monoclinic nickel tungstate (P2/c), (010) biaxial strain, ε = +1.5% by r²SCAN+SOC (remark: not the ground state) -> maximum spin magnetic moment on a single atom 1.685 μ_B, largest orbital moment magnitude on any atom 0.091 μ_B; vs lab value: unstrained NiWO4 (P2/c): ordered moment = 2.25 μB (single crystal, for Ni, single-crystal neutron diffraction)
rhombohedral CaNi4O8 (R-3m) by r²SCAN+SOC -> maximum spin magnetic moment on a single atom 1.647 μ_B, largest orbital moment magnitude on any atom 0.076 μ_B
rhombohedral CrF6Zn (R-3) by HISS -> maximum spin magnetic moment on a single atom 1.730 μ_B
rhombohedral CeNaSe2 (R-3m) by DFT-PBEsol -> maximum spin magnetic moment on a single atom 0.927 μ_B